Simulation summary

crystal	space group	system	experimental value	functional	remark	result
BaSiF6	No. 225	(001)-plane biaxial strain: +3%	-	GGA-PBEsol	-	static dielectric constant 5.9
NaAgC2	No. 123	-	-	DFT-LDA	-	bulk modulus 51 GPa
SrAg2GaAl	No. 44	at the lattice parameters of SrAg2GaSn	-	HSE06 hybrid DFT	-	density of states within about 0.2 eV of the Fermi level 0.360 states/eV per atom
CdHgZn4S2Te4	No. 21	-	-	r2SCAN meta-GGA	-	volume 27.3 Å³/atom
RbPtO6I	P312	-	-	GGA-PBEsol	-	theoretical band gap 1.99 eV
K2H2S	No. 15	-	-	DFT-LDA	-	formation energy -0.79 eV/atom
delta-WN	-	ε_biax = +2% in the (10-10) plane, all other strains zero	-	r2SCAN meta-GGA	-	lowest optical phonon at the zone centre (negative if imaginary) 409.0 cm⁻¹
Co2Si3Ge	Pn-3m	-	-	DFT-LDA	-	formation energy -0.49 eV/atom
In3Ga5Se5S3	P3m1	at 4 GPa	-	HSE06+D3(BJ)	-	volume 22.2 Å³/atom
Ga3Al3N2As4	No. 156	at the lattice parameters of In3Al3N2As4	-	r2SCAN meta-GGA	-	mean distance to the nearest neighbour 2.264 Å; mean distance from the Ga site to its first shell of neighbours 2.345 Å
Cu3NbS3Se	No. 160	-	-	GGA-PBEsol	-	theoretical smallest direct gap 1.999 eV
SrRhNiGa2	No. 119	-	-	r2SCAN meta-GGA	-	formation energy -0.57 eV/atom
Cs2SeSO5	P1	-	-	r²SCAN+rVV10	-	formation energy -1.54 eV/atom
NiSn	No. 194	-	volume = 18.18 Å³/atom (diffraction)	r²SCAN+rVV10	-	volume 16.8 Å³/atom
LaNi3Cu2	No. 65	-	-	LDA (VWN)	-	density of states within about 0.2 eV of the Fermi level 0.591 states/eV per atom
BeCd2S3	Cmc21	-	-	r2SCAN meta-GGA	-	lattice constant a 11.75 Å; lattice constant b 6.796 Å; lattice constant c 6.311 Å; density 4.351 g/cm³; mean distance to the nearest neighbour 2.258 Å; mean distance from Be to its 4 nearest neighbours 2.130 Å
Pt2AuHg3	P4/mmm	at 3 GPa	-	HISS	without LO-TO splitting	highest zone-center phonon frequency 151 cm-1
In2S2Te	R3m	-	-	rVV10	-	lowest optical phonon at the zone centre (negative if imaginary) -43.83 cm⁻¹
TaWMo3	No. 107	-	-	GGA-PBEsol	-	phonon-limited resistivity at 300 K 4.6 μΩ cm
In2MnSnS4	No. 121	-	-	r2SCAN meta-GGA	-	density 4.435 g/cm³; mean distance to the nearest neighbour 2.619 Å; lattice constant a 7.873 Å; lattice constant c 6.422 Å; mean distance from the In site to its 10 nearest neighbours 3.324 Å
Ag4CuAl5	No. 187	-	-	MS-PBEl	-	density of states within about 0.2 eV of the Fermi level 0.239 states/eV per atom
Ti3MoIr2	No. 65	(001)-plane biaxial strain: +0.5%	-	HSE06 hybrid DFT	without LO-TO splitting	highest zone-center phonon frequency 306 cm-1
La2HfN	No. 71	-	-	PET-OMat-S (machine-learned potential)	-	volume 25.8 Å³/atom
Ti2NbW3N6	No. 146	-	-	GGA-PBEsol	-	lowest optical phonon at the zone centre (negative if imaginary) 141.4 cm⁻¹; resistivity from phonons at 300 K (in the basal plane) 15.35 μΩ cm; resistivity from phonons at 300 K (along c) 33.18 μΩ cm; electron-phonon coupling constant λ 0.428; electrons' mean free path at 300 K 7.155 nm
Ba2Ag2SeTeF2	No. 99	(100)-plane biaxial strain: +3%	-	HSE06 hybrid DFT	without LO-TO splitting	highest zone-center phonon frequency 242 cm-1
B4AsP3	No. 215	-	-	r2SCAN meta-GGA	-	Vickers hardness (empirical estimate) 24.81 GPa; longitudinal speed of sound in a polycrystal 10.29 km/s; transverse speed of sound in a polycrystal 6.744 km/s; elastic Debye temperature 957.4 K
BaIn2TeSe3	No. 5	(100)-plane biaxial strain: -1%	-	r2SCAN meta-GGA	-	static dielectric constant 11.2
TiSnS4	No. 156	-	-	PET-OMat-S+D3(BJ) (machine-learned potential)	-	formation energy -0.94 eV/atom
Nb4Ru	R-3m	-	-	rev-vdW-DF2	-	formation energy -0.17 eV/atom
MgZnSe2	R-3m	-1% biaxial strain in the (0001) plane	-	GGA-PBEsol	doubtful	mean lattice thermal conductivity at 300 K 1.505 W/(m K); lattice thermal conductivity across the c axis at 300 K 1.478 W/(m K); lattice thermal conductivity along the c axis at 300 K 1.559 W/(m K); mean lattice thermal conductivity at 300 K with a single isotope of each element 1.515 W/(m K)
NbRu3	I4/mmm	-	-	r2SCAN meta-GGA	-	resistivity from phonons at 300 K (in the basal plane) 18.45 μΩ cm; resistivity from phonons at 300 K (along c) 16.14 μΩ cm; electron-phonon coupling constant λ 0.813; electrons' mean free path at 300 K 3.719 nm
MnNi	Pmma	on the lattice of MnPt	-	AM05	-	density of states within about 0.4 eV of the Fermi level 0.858 states/eV per atom; largest spin moment on one atom 3.842 μB